- SrOs2O6 (P-31m), (10-11) surface, 6.8 Å film: hybrid DFT (HSE06) calculated smallest direct gap 0.673 eV
- barium strontium telluride BaSrTe₂ (R3̄m, no. 166): hybrid DFT (HSE06) calculated smallest direct gap 2.952 eV
- Ga₄NP₂As (0 1 0) (Cm, no. 8), thickness t = 3.7 Å: HSE12 calculated smallest direct gap 3.385 eV
- potassium calcium tin sulfide K₂CaSn₂S₄ (C2/m, no. 12), (1 0 0) surface, thickness t = 19.5 Å: DFT-PBEsol calculated smallest direct gap 1.187 eV
- TaYN₂O (1 1 0) (Pmc2₁, no. 26), thickness t = 6.3 Å: optB86b-vdW calculated smallest direct gap 2.220 eV [measured: bulk TaYN2O (alloy, Pnma): band gap 2.1 eV (diffuse reflectance)]
- BiSc₂SbO₈ (0 1 0) (Cmmm, no. 65), thickness t = 6.9 Å: hybrid DFT (HSE06) calculated smallest direct gap 2.727 eV
- Zn₄CdSe₄Te (1 0 0) (I4̄m2, no. 119), thickness t = 6.2 Å: hybrid DFT (HSE06) calculated smallest direct gap 2.329 eV
- CaCs₂ClI₃ (1 0 0) (Immm, no. 71), thickness t = 10.7 Å: DFT (r2SCAN) calculated smallest direct gap 4.619 eV
- GaInNAs (112̄0) (P3m1, no. 156), thickness t = 7.5 Å: DFT-PBEsol calculated smallest direct gap 0.579 eV
- calcium zirconium phosphide CaZrP₂, (112̄0) surface slab, ~9 Å thick, indexed on the ordered crystal's axes, outermost Ca replaced by Mg: HSE12s+SOC calculated smallest direct gap 0.182 eV
- PdPS (Pbcn, no. 60), 2D sheet, layer count 1: r2SCAN+rVV10 calculated smallest direct gap 1.549 eV [measured: bulk PdPS (Pbcn): optical gap 1.38 eV (single crystal, 298 K, optical transmission)]
- Ge₃Si₂ (0 0 1) (I4₁/amd, no. 141), H-terminated 20.9 Å slab: hybrid DFT (HSE06) calculated smallest direct gap 1.343 eV
- GeSiC (1 1 0) (I4₁md, no. 109), thickness t = 14.2 Å: hybrid DFT (HSE06) calculated smallest direct gap 0.475 eV
- Al₂InAsSb₂ (0 1 0) (Imm2, no. 44), thickness t = 12.9 Å: HISS+SOC calculated smallest direct gap 1.927 eV
- InSbS (C2/m, no. 12), 2D sheet, layer count 1: mTASK calculated smallest direct gap 2.978 eV
- rock salt BaPo (1 1 0), thickness t = 10.0 Å: sX-LDA calculated smallest direct gap 1.680 eV
- sodium strontium arsenide NaSrAs (F4̄3m, no. 216): HISS+SOC calculated smallest direct gap 2.326 eV
- MgK₂GeS₄ (1 0 0) (C2, no. 5), thickness t = 10.6 Å: HISS+SOC calculated smallest direct gap 4.015 eV
- BaPb4Se5 (Immm), (010) surface, 6.2 Å film: hybrid DFT (HSE06) calculated smallest direct gap 1.820 eV
- rubidium carbide RbC (Pnma, no. 62), (0 1 0) surface, thickness t = 7.0 Å: hybrid DFT (HSE06) calculated smallest direct gap 3.027 eV
- Cu₂SiS₃ (1 0 0) (Cmc2₁, no. 36), thickness t = 16.2 Å: hybrid DFT (HSE06) calculated smallest direct gap 2.996 eV [measured: bulk Cu2SiS3 (Cc): band gap 2.56 eV (powder)]
- At (Cmce, no. 64): HSE12s calculated smallest direct gap 1.631 eV
- Cs₅H₄Br (C2/m, no. 12): hybrid DFT (HSE06) calculated smallest direct gap 3.855 eV
- yttrium aluminum oxide YAlO₃, (010) surface slab, ~11 Å thick, indexed on the ordered crystal's axes, outermost O replaced by S: DFT (LDA) calculated smallest direct gap 1.804 eV